- α-YSF [P4/nmm]: r2SCAN+rVV10 V/N 16.1 Å³/atom [measured: YSF (P63/mmc): volume 19.75 Å³/atom (diffraction)]